Ta<sub>2</sub>GaC MAX phase by GGA-PBEsol => lowest ω<sub>opt</sub>(Γ) (< 0 if imaginary) 63.17 cm⁻¹
P3 S2 Sb1 Se4 in Cm by HSE06+D3(BJ) (remark: doubtful: the cell and its end members may not have kept one structure) => alloy formation enthalpy from the C2/m parent compounds P<sub>2</sub>SSe<sub>2</sub> and Sb<sub>2</sub>SSe<sub>2</sub> 10.17 meV per atom
Br6 Cu2 Sn1 in R-3, at p = 4 GPa by vdW-DF3-opt1 => mean atomic volume 23 A^3/atom
Cd2 Ru1 Zr3 in P4/mmm by GGA-PBEsol (remark: without LO-TO splitting) => highest optical phonon frequency at Γ 217 cm⁻¹
BaPdInGa in R3m by PET-MAD-S 1.6 (machine-learned potential) => E<sub>f</sub> -0.6 eV atom⁻¹
W2RhAg in I4/mmm by vdW-DF-cx => E<sub>f</sub> 0.4 eV atom⁻¹
CsCuCdS2 in Cmme by r2SCAN meta-GGA => electron effective mass m* 0.39 m_e
I1 K2 O6 Y1 in Fm-3m, +1% isotropic strain within the (001) plane by MACE-MPA-0 (machine-learned potential) => mean atomic volume 15 A^3/atom
Al1 Fe3 in Fm-3m by HSE06 hybrid DFT => lowest ω<sub>opt</sub>(Γ) (< 0 if imaginary) 175.0 cm⁻¹
Ag1 Mo4 Ru1 W2 in Pmmm by r2SCAN meta-GGA => mean atomic volume 16 A^3/atom
Ag5 Sc1 in F-43m by DFT-LDA => E<sub>f</sub> -0.1 eV atom⁻¹
Au2 La1 Zn2 in I4/mmm, +1.5% axial strain along [001] at fixed cross-section by MACE-MPA-0 (machine-learned potential) => total energy per atom referenced to zero strain 1.438 meV per atom, longitudinal stress in uniaxial tension (+) or compression (−) 1.425 GPa
Bi1 In1 O3 in Pnma by GGA-PBEsol => mean atomic volume 14 A^3/atom; vs observed: volume 13.99 Å³/atom (diffraction)
Nb1 O4 Y1 in C2/m by GAM (remark: doubtful: it includes the strain energy of another functional's geometry) => E<sub>f</sub> -2.7 eV atom⁻¹
Ru3 Ti4 W1 in P4/mmm by GGA-PBEsol => c<sub>33</sub> 390.1 GPa, c<sub>44</sub> 92.28 GPa, Poisson's ratio from the Hill-averaged bulk and shear moduli 0.303, aggregate compressional wave velocity V<sub>P</sub> 6.111 km s⁻¹, transverse wave speed c<sub>T</sub> in a polycrystalline solid 3.248 km s⁻¹, Debye characteristic temperature from elastic data 443.3 K
RuO2 in P42/mnm by GFN1-xTB (tight binding) => mean atomic volume 11 A^3/atom; vs observed: volume 10.46 Å³/atom (diffraction)
CaSrGe in F-43m by GGA-PBEsol => lowest ω<sub>opt</sub>(Γ) (< 0 if imaginary) 134.6 cm⁻¹, average κ<sub>L</sub> at 300 K 2.666 W/mK, average κ<sub>L</sub> at 300 K (isotopically pure) 2.689 W/mK
Zr2O in P-3m1 by SevenNet-0 (machine-learned potential) => maximum zone-centre vibrational frequency of the computational cell 343.0 cm⁻¹
Al1 Ga1 N1 P1 in R3m by r2SCAN+SOC => mean atomic volume 15 A^3/atom
ZrPtO4 in I41md by WC (remark: without LO-TO splitting) => highest optical phonon frequency at Γ 759 cm⁻¹
As1 P1 Se1 Te2 in C2/m by r2SCAN+D3(BJ) => mean atomic volume 25 A^3/atom
Au5 Cu1 in P-3m1 by GGA-PBEsol => mean atomic volume 16 A^3/atom
Cr2FeAl in Pmmm by r2SCAN meta-GGA (remark: doubtful: it relaxed to a cell whose proportions differ from the given one's by over 8%) => lowest ω<sub>opt</sub>(Γ) (< 0 if imaginary) 186.3 cm⁻¹
Cu1 F5 Fr2 in P4/mmm by MVS => N(E) within ~0.2 eV of E<sub>F</sub> 0.493 states/eV per atom, spin polarization ratio near the Fermi energy 37.31 %, largest atomic spin magnetic moment 1.086 Bohr magnetons